Simulation summary

With CHGNet 0.3.0 (machine-learned potential), we obtain for MgO (space group Fm-3m) (-1.5% biaxial strain in the (111) plane) a volume of 9.4 Å³/atom. When unstrained MgO (Fm-3m) is measured, the volume is 9.33 Å³/atom (diffraction).
With DFT-PBEsol, we obtain for chalcopyrite LiGaTe2 (space group I-42d) a lattice constant a of 6.312 Å, a lattice constant c of 11.77 Å, a density of 4.702 g/cm³ and a mean distance to the nearest neighbour of 2.648 Å. When it is measured, a = 6.338, c = 11.701 Å (chalcopyrite, 300 K, powder XRD).
With PET-OMat-S (machine-learned potential), we obtain for In3PAs2 (space group P3m1) (+1% uniaxial strain along [0001]) a lowest optical phonon at the zone centre (negative if imaginary) of 40.50 cm⁻¹.
Calculations on tetragonal K2AgF4 (space group I4/mmm) with DFT-PBE (remark: doubtful: it includes the strain energy of another functional's geometry) yield a formation energy of -2.08 eV/atom.
Calculations on AuScTe2 (space group P-3m1) with DFT-HSE06 yield a theoretical band gap of 0.38 eV.
With DFT-PBEsol, we obtain for L12 Ni3Pd a density of states within about 0.2 eV of the Fermi level of 1.607 states/eV per atom, a spin polarisation near the Fermi level of -79.00 %, a shear modulus (Hill average) of 92.66 GPa, a Young's modulus (Hill average) of 243.1 GPa, an elastic constant C11 of 293.0 GPa and an elastic constant C12 of 176.0 GPa.
Calculations on Zn2TeS (space group Cm) with DFT-PBEsol yield a formation energy of -0.57 eV/atom.
Calculations on TiTa3Co8 (space group P-4m2) with DFT-PBE (remark: doubtful: it includes the strain energy of another functional's geometry) yield a formation energy of -0.23 eV/atom.
With DFT-r2SCAN, we obtain for a sheet of MoSSe (remark: without LO-TO splitting) a highest zone-center phonon of 435 cm-1.
With optB88-vdW, we obtain for columbite TiO2 (+0.8% uniaxial strain parallel to [001]) a hole mass (harmonic mean over directions) of 1.097 m_e, an energy relative to the unstrained cell of 0.537 meV/atom and a uniaxial stress, positive in tension of 2.070 GPa. In the lab, unstrained TiO2 (anatase, I41/amd) shows a hole mass of 0.8 m_e.
With SevenNet-l3i5 (machine-learned potential), we obtain for rhombohedral TiHfCN (space group R3m) a formation energy of -1.39 eV/atom.
Calculations on rhombohedral Mg2AsBr (space group R3m) with DFT (LDA) (remark: doubtful) yield a lowest optical phonon at the zone centre (negative if imaginary) of 48.51 cm⁻¹.